First-principles data

monoclinic V$_{2}$CoNiSi$_{8}$ in C2/m | GGA-PBE | formation energy -0.25 eV/atom
monoclinic PbSi$_{2}$Ge$_{3}$ in Cm | GGA-PBE | density of states within about 0.4 eV of the Fermi level 0.098 states/eV per atom
Zr6CuBi2 in P-62m | optB86b-vdW | density of states within about 0.4 eV of the Fermi level 0.823 states/eV per atom
tetragonal ScGaAlN$_{3}$(110) in I4mm, film 8.6 angstroms in thickness | GGA-PBEsol | mean distance to the nearest neighbour 2.032 Å | distance between the film's outermost nuclei 6.613 Å | shortest distance between two atoms 1.974 Å
monoclinic ordered Zr$_{0.5}$Ti$_{0.5}$O$_{2}$ in C2/m | GGA-PBE (remark: doubtful: it includes the strain energy of another functional's geometry) | formation energy -3.20 eV/atom [measured: ZrTiO4 (Pbcn): formation enthalpy -2024.1 kJ/mol (298 K)]
Hf2Ti3CN4 in R-3m, neutral Hf-on-Ti antisite (site 1 of 2), 40-atom cell | r²SCAN | density of states within about 0.4 eV of the Fermi level 0.342 states/eV per atom
CaBeTiPb2 in P4/nmm, (100) surface, 6.7 Å film | GGA-PBE | surface energy 0.64 J/m2
orthorhombic manganese monoarsenide in Pnma | GGA-PBEsol | density of states within about 0.2 eV of the Fermi level 0.533 states/eV per atom | spin polarisation near the Fermi level -44.24 % | largest spin moment on one atom 1.668 μB [measured: MnAs (P63/mmc): ordered moment 3.3 μB (for Mn, at 4 K, by neutron diffraction)]
rhombohedral HfSiC$_{2}$(11$\bar{2}$0) in R3m, film 6.6 angstroms in thickness | PBE0@PBE | electron affinity 2.28 eV
orthorhombic tridymite (SiO2) in C2221, (110) surface, 4.4 Å film | PBEsol+D3 (remark: doubtful: it includes the strain energy of another functional's geometry) | surface energy 0.61 J/m2 [measured: SiO2 (phase not stated): mean surface energy 0.287 J/m²]
trigonal ZnPbNP(11$\bar{2}$0) in P3m1, film 3.8 angstroms in thickness | rVV10 | electron affinity 4.99 eV
orthorhombic TiPN$_{3}$ in Amm2, O substituting for N (O$_{N}$) (next to 1 P), substituted fraction x = 1/18 | GGA-PBE | lattice constant a 2.825 Å | lattice constant b 5.361 Å | lattice constant c 8.618 Å | mean distance from the doped site to its nearest neighbour 1.592 Å | change in volume per atom 0.361 %
hexagonal titania(10$\bar{1}$1) in P6$_{2}$22, film 3.9 angstroms in thickness | PBEsol+U | surface energy 0.54 J/m2 [measured: TiO2 (rutile, P42/mnm): mean surface energy 2.2 J/m² (surface enthalpy)]
KCu3S2 in C2/m, (100) surface, 19.8 Å film | r²SCAN (remark: doubtful: it includes the strain energy of another functional's geometry) | surface energy 0.50 J/m2
orthorhombic Pt$_{2}$Pd$_{3}$(110) in Immm, film 9.1 angstroms in thickness | EAM (force field) | surface energy 1.83 J/m2
rock-salt TiN in Fm-3m | PW91 | density of states within about 0.2 eV of the Fermi level 0.404 states/eV per atom | mean Fermi velocity 7.289 10⁵ m/s
orthorhombic Ti$_{2}$HfCN$_{2}$ in Immm | GGA-PBEsol (remark: without LO-TO splitting) | highest zone-center phonon 703 cm-1
Cs2Pb2I3ClBr2 in Fmmm | GGA-PBEsol | density 4.787 g/cm³ | mean distance to the nearest neighbour 3.203 Å | lattice constant a 11.72 Å | lattice constant b 11.87 Å | lattice constant c 12.53 Å | mean distance from Cl to its 2 nearest neighbours 2.808 Å
Si4C3Ge in P-4m2, P substituting for C (site 2 of 2), 1 in 12 | PBE+SOC (remark: doubtful) | density of states within about 0.4 eV of the Fermi level 0.180 states/eV per atom
B11 ZrAg in P4/nmm | PET-MAD-S 1.6 (machine-learned potential) | volume 20.1 Å³/atom [measured: volume 19.85 Å³/atom (diffraction)]
romarchite (stannous oxide), neutral vacant Sn site (Va$_{Sn}$), (001)-oriented, in-plane biaxial strain of +0.5%, supercell size 32 atoms | PBE+D3(BJ) | density of states within about 0.4 eV of the Fermi level 0.126 states/eV per atom
orthorhombic GaAl$_{2}$N$_{3}$(010) in Imm2, film 14.1 angstroms in thickness | HSE06@PBE | electron affinity 2.95 eV
tetragonal RuFe$_{2}$Ni(110) in P4/mmm, film 4.2 angstroms in thickness | r²SCAN | work function 4.76 eV
orthorhombic boron thiophosphate in I222, neutral P-on-S antisite (P$_{S}$), (001)-oriented, in-plane biaxial strain of +2.4%, supercell size 36 atoms | PBEsol+D3(BJ) | net spin moment of the cell 1 μB | largest spin moment on one atom 0.261 μB